{"compound": "C1 N1 Ti2", "space_group": "C2/m, No. 12", "system": "(010) facet, thickness t = 4.5 Å", "method": "DFT-PBEsol", "surface energy [J/m²]": 3.64}
{"compound": "Ge1 Pt2 Si1", "space_group": "Pmma, No. 51", "system": "(100) facet, thickness t = 7.5 Å", "method": "DFT-PBE", "vacuum work function [eV]": 4.92}
{"compound": "Ge1 Sn1", "space_group": "I-4m2, No. 119", "method": "DFT-PBE", "mixing enthalpy (reference states: Ge and Sn, both in space group Fd-3m) [meV/atom]": 28.38}
{"compound": "LaFeO3", "space_group": "Pm-3m", "observed": "LaFeO3 (Pnma): bulk modulus = 175 GPa (powder, 110 K, high-pressure neutron diffraction to 6.4 GPa)", "method": "MACE-MPA-0 (machine-learned potential)", "K0 [GPa]": 172}
{"compound": "Li3FeF6 (trilithium hexafluoroferrate)", "space_group": "P-31m, No. 162", "system": "Ni-on-Li substitution (Ni_Li) (site 2 of 2), 1 out of 9", "method": "PBE+U", "remark": "doubtful: the cell isn't fully relaxed", "total magnetization of the cell [μ_B]": 16, "largest single-site spin moment (m_max) [μ_B]": 4.273}
{"compound": "Ge3 Li1 Sr2", "space_group": "Pnnm, No. 58", "method": "DFT-PBEsol", "a-axis length [Å]": 11.01, "lattice parameter b [Å]": 11.73, "c [Å]": 4.562, "volumetric mass density [g/cm^3]": 4.508, "average nearest-neighbour interatomic distance [Å]": 2.770, "shortest interatomic distance [Å]": 2.467}
{"compound": "As1 Nb4 P3", "space_group": "Cm, No. 8", "method": "DFT-r2SCAN", "mean bond length at the Nb site for 6-fold coordination [Å]": 2.563}
{"compound": "B3 zinc monoxide", "observed": "band gap = 3.27 eV (zinc blende)", "method": "PW91", "computed band gap [eV]": 0.64}